Simulation summary

compound & symmetry & system & functional & volume [Å³ per atom] & experiment \\
\hline
Sc2Sn3N4 & P3m1 & no spin & r2SCAN+rVV10 & 17.1 & - \\
Sc3MoN5 & P1 & - & r²SCAN & 12.3 & - \\
Si8B12P & C2/m & no spin & r²SCAN & 12.4 & - \\
La2SiN2S2 & P21/c & - & r2SCAN+rVV10 & 20.4 & - \\
YCoIn2 & Imma & - & r²SCAN & 21.5 & - \\
V4Si & P-4m2 & - & r²SCAN & 12.9 & - \\
Ti2O3 & Cmcm & - & r2SCAN+U & 10.9 & Ti2O3 (R-3c): volume 10.44 Å³/atom (diffraction) \\
Rb2PtC2 & P-3m1 & - & r2SCAN+rVV10 & 25.6 & volume 26.08 Å³/atom (diffraction) \\
FeSc2RuTe6 & F222 & - & r2SCAN+rVV10 & 26.6 & - \\
Fe2Ta4O13 & C2/c & - & r²SCAN & 12.3 & - \\
La3Co2C3 & Cm & - & r²SCAN & 18.0 & - \\
SrTiNb2N5 & Pm & - & r²SCAN & 13.4 & - \\
Mg3IrO6 & R-3 & - & HSE06 & 10.8 & - \\
Th3Sb3As & R3c & - & r2SCAN+rVV10 & 28.7 & - \\
W5Be4B2 & I4/mmm & - & r²SCAN & 11.3 & - \\
La3ScS6 & Pnnm & no spin & r2SCAN+rVV10 & 23.4 & - \\
GdIn3O6 & Ibca & - & r²SCAN & 13.8 & - \\
Li2IrSe6 & P21/m & no spin & r²SCAN & 23.7 & - \\
NiZnAs & F-43m & - & r2SCAN+rVV10 & 14.6 & - \\
ZnGaSe2 & Cmc21 & - & r2SCAN+rVV10 & 23.7 & - \\
Nb3In6Si & C2/m & - & r²SCAN & 23.0 & - \\
La5Ni2As & C2/m & no spin & r²SCAN & 29.1 & - \\
LaPdSb3 & Pbcm & - & r2SCAN+rVV10 & 26.0 & volume 25.63 Å³/atom (298 K, diffraction) \\
PdHf2O6 & C2/c & - & r²SCAN & 12.1 & - \\
Fe6Pd & Cmmm & - & r²SCAN & 12.4 & - \\
GeS2 & P6222 & - & r2SCAN+rVV10 & 29.1 & GeS2 (I-42d): volume 22.88 Å³/atom (diffraction) \\
Ti6Mn9Ga2Si & C2221 & - & r²SCAN & 14.5 & - \\
Nd2PtGe2 & I41/amd & - & r²SCAN & 23.7 & - \\
CsTlMnCl6 & F-43m & - & HSE06 & 30.2 & - \\
Ni6Ir & C2 & - & r²SCAN & 11.2 & - \\
MgMnFeS3 & R3m & - & r2SCAN+rVV10 & 16.6 & - \\
Na9Tl3NiCo7W6O32 & Cm & - & r2SCAN+U & 14.2 & - \\